Computed values

Compound	Symmetry	Case	Method	Remark	Result	experiment
BaCaAg4S4	C2/m	-	PET-OMAD-S+D3(BJ) (machine-learned potential)	-	E_form -0.95 eV atom⁻¹	-
Al2SrTe4	P4/nbm	(110) in-plane biaxial strain of -2%	MN15	-	calculated band gap Eg 3.42 eV	-
Zn2MgSe3	I-4m2	(001) in-plane biaxial strain of -1%	DFT (r2SCAN)	-	lattice thermal conductivity (κxx + κyy + κzz)/3 at 300 K 13.37 W m-1 K-1; κL perpendicular to c at 300 K 14.91 W m-1 K-1; directionally averaged lattice thermal conductivity at 300 K without isotope scattering 14.07 W m-1 K-1	unstrained Zn2MgSe3 (alloy, P63mc): thermal conductivity = 2.287 W/(m K) (295 K, photopyroelectric calorimetry)
BeO (beryllia)	P4_2/mnm	(100) in-plane biaxial strain of +1.2%	DFT (PBEsol)	without LO-TO splitting	highest-frequency Γ mode without LO–TO splitting 950 cm-1	unstrained BeO (bromellite, P63mc): highest zone-centre phonon = 1097 cm⁻¹ (Raman)
Ag2SrSe2	I4/mmm	-	PET-OMAD-S+D3(BJ) (machine-learned potential)	-	GH 26.70 GPa; Hill-averaged Young's modulus 69.58 GPa; C11 92.28 GPa; C12 46.26 GPa; C13 37.82 GPa; C33 102.3 GPa	-
Ti2CO	P-3m1	-	SCAN	-	cell volume per atom 10.0 Å³ per atom	-
Pb2SiO4 (lead orthosilicate)	I4/mmm	-	MACE-MPA-0 (machine-learned potential)	without LO-TO splitting	highest-frequency Γ mode without LO–TO splitting 655 cm-1	-
AgTaGe2	P4/nmm	-	r²SCAN+SOC	-	cell volume per atom 16.7 Å³ per atom	-
Fe2RuIrSr2Si4	C222	-	DFT (r2SCAN)	-	magnetic moment per atom 0.29 μB per atom	-
Sn3PtBa	I4mm	-	r²SCAN+SOC	-	near-Fermi-level density of states (DOS, window half-width ≈ 0.4 eV) 0.321 states/eV per atom	-
AlCa2O4	I4/mmm	-	DFT (PBEsol)	-	near-Fermi-level density of states (DOS, window half-width ≈ 0.2 eV) 0.912 states/eV per atom; GH 64.96 GPa; Hill-averaged Young's modulus 168.7 GPa; C11 238.2 GPa; C12 53.94 GPa; C13 108.4 GPa	-
Ta4Nb3	R-3m	-	SCAN	-	near-Fermi-level density of states (DOS, window half-width ≈ 0.2 eV) 1.333 states/eV per atom	-
In4GaBP6	C222	-	PBEsol0+SOC	-	calculated lowest direct bandgap 1.889 eV	-
TaS (tantalum monosulfide)	I4_1md	-	PET-MAD-S 1.6 (machine-learned potential)	-	frequency of the lowest Γ-point optical mode (negative values denote imaginary frequencies) 101.0 cm-1	-
Pd6ZrSc	P4/mmm	-	optB88-vdW	-	near-Fermi-level density of states (DOS, window half-width ≈ 0.2 eV) 0.329 states/eV per atom	-
GaBP2	P-4m2	at 2 GPa	PBEsol on HSE06 bands + SOC	doubtful	electron mobility perpendicular to the c axis at 300 K 1069 cm²/(V s); direction-averaged hole drift mobility at 300 K 790.5 cm²/(V s); μh (∥ c, 300 K) 889.8 cm²/(V s)	-
Mo2SnS5Se	Cm	-	r²SCAN+rVV10	-	average distance from Mo to its 6 nearest neighbors 2.466 Å	-
Sr2BN2I	R-3m	-	DFT (LDA)	doubtful: it includes the strain energy of another functional's geometry	E_form -1.52 eV atom⁻¹	-
NiCuNbMg	F-43m	lattice fixed to that of MgNbIrNi	LAK	-	near-Fermi-level density of states (DOS, window half-width ≈ 0.2 eV) 0.488 states/eV per atom; ⟨vF⟩ 2.793 10⁵ m/s; largest atomic spin magnetic moment 0.036 μB	-
α2-trititanium aluminide	-	-	HISS	-	calculated band gap Eg 0.00 eV	band gap = 0 eV (metallic, no gap)
Nb3Ta2Mo4	P-3m1	-	SCAN	-	calculated band gap Eg 0.00 eV	-
InGaSSe2	Cc	-	HSE12s	-	electron effective mass m* 0.19 m_0	-
O3-sodium cobalt oxide	-	(0001) plane strained biaxially by +2%, remaining dimensions unchanged	DFT (PBEsol)	-	nearest-neighbor distance averaged over all atoms 2.049 Å; min. O–1NN distance 1.947 Å; longest O bond length in the first coordination shell 1.947 Å	-
MnIrCaSi2	I-4m2	-	vdW-DF-cx	-	magnetic moment per atom 0.47 μB per atom	-